Computed values

DFT (r2SCAN) predicts that thorium orthogermanate [I4₁/amd, tetragonal] has a modulus of rigidity of 56 GPa and a Young's modulus E of 152 GPa.
DFT (r2SCAN) gives the (101̄2) surface plane of PbAs₂O₆ [P3̄1m, trigonal] a surface formation energy of 0.58 J/m².
Ziman's formula (on r²SCAN's electron-phonon coupling, with PBEsol's spin-orbit correction) predicts that ordered W₀.₅Mo₀.₅C [Pmm2, orthorhombic] has a (1/ρ)(dρ/dT) of the phonon-limited resistivity at 300 K in r2SCAN with any SOC correction of 0.535 % per K.
perturbation theory (r²SCAN) gives ZnMg₂SeS₂ [Cmc2₁, orthorhombic] an ε∞ (AMSET input) of 4.4.
DD-r²SCANH with spin-orbit coupling predicts that LaOS [Cmce, orthorhombic] has a computed VBM–CBM gap of 3.02 eV. As measured, it has a band gap of 2.56 eV (powder, diffuse reflectance).
r²SCAN+rVV10 predicts that the (20-1) surface of Sb3Te2S2 [C2/m] has a workfunction of 4.24 eV.
AMSET (on HSE06's bands) gives HgCd2Te2Se [I-4m2] (wavelength: 850, thickness: 600, diameter: 5, bias: 1.2, gap: HSE06, bands: hse06, hole mobility: 27) (remark: with an input set by hand) a μe in the photodiode of 959.6 cm²/Vs.
G₀W₀@r²SCAN, with spin-orbit coupling where it matters, averaged at 300 K, over all directions gives In₄BaTe₇ [Pc, monoclinic] (start: r²SCAN, carriers: electrons) a mean G₀W₀ electron effective mass of 0.333 m_e.
r²SCAN's bands fitted to HSE06's (with spin-orbit coupling) predicts that barium tritelluride [P4̄2₁m, tetragonal] has a HSE06 band gap of the underlying bands, including spin–orbit coupling of 1.38 eV.
DFT (r2SCAN) predicts that Al₂SiS [I4̄2d, tetragonal] has a net magnetization of 0.00 μB per atom.
DFT (r2SCAN) predicts that the (20-21) surface of GdFe4B [P6/mmm] has a surface formation energy of 2.24 J/m².
the Boltzmann equation for a metal (on r²SCAN's electron-phonon coupling, with PBEsol's spin-orbit correction) gives Sc2HfN3 [P-3m1] an electronic mean free path ℓ at T = 300 K from r²SCAN, with any spin–orbit coupling correction included of 11.7 nm, an intrinsic (phonon-limited) resistivity ρe-ph at T = 300 K (r²SCAN plus SOC correction, if any) of 13.24 uOhm cm, a ρ(300 K) for 8 nm × 8 nm wire (r2SCAN, SOC-corrected where applicable) of 28.8 uOhm cm, a r2SCAN Drude scattering time τ of electrons at 300 K, including any SOC correction of 12.9 fs, a r2SCAN electrical resistivity anisotropy ratio (max/min, including any SOC correction) of 1.38 and a minimum over directions of the phonon-limited resistivity ρ at 300 K (r2SCAN, with SOC correction if any) of 12.02 uOhm cm.
G₀W₀@HSE06 with spin-orbit coupling gives BiGa₄As₃ [P4̄3m, cubic] an E_inv (G0W0, negative for inverted bands) of 0.15 eV and a G₀W₀ margin of the topological class of 0.15 eV.
hybrid DFT (HSE06) predicts that PrKTe₂ [R3̄m, rhombohedral] has a lattice thermal conductivity along the most conductive direction at 300 K from the Boltzmann transport equation with HSE06 of 2.71 W/(m K).
DFT (r2SCAN) predicts that Mo₂ThSi₂C [P4/mmm, tetragonal] has an incompressibility of 199 GPa.
r²SCAN+rVV10 gives the (102) surface plane of Ga₄GeAs₂Te [I4̄2m, tetragonal] a surface formation energy of 0.79 J/m².
DFT (r2SCAN) predicts that ordered HfSe₀.₅S₂.₅ [Pm, monoclinic] has an ion-clamped dielectric constant (r²SCAN) of 7.35.
DFT (r2SCAN) predicts that AlGeO₃ [P3̄1m, trigonal] (gap: HSE06, wavelength: 193, thickness: 500) has a computed Kane parameter Ep for the transition across the lowest direct bandgap of 3.69 eV.
DFT (r2SCAN) predicts that the (11̄0) surface plane of ScTe₅ [P1̄, triclinic] has a surface formation energy of 0.09 J/m².
r²SCAN+rVV10 gives Ni₂NdSi₂ [I4/mmm, tetragonal] an incompressibility of 140 GPa.
r²SCAN, from the optical spectrum predicts that SnCu₂Pt₅ [Pbam, orthorhombic] has a free-carrier plasma energy of 4.02 eV.
r²SCAN+U gives SnMnZnO₄ [P4₁22, tetragonal] a modulus of rigidity of 52 GPa and a Young's modulus E of 141 GPa.
DFT (r2SCAN) gives Co₅Fe₄ [I4/mmm, tetragonal] a computed VBM–CBM gap of 0.00 eV.
DFT-PBEsol gives the (201) surface of HfTi3N4 [Cmmm] a workfunction of 2.73 eV.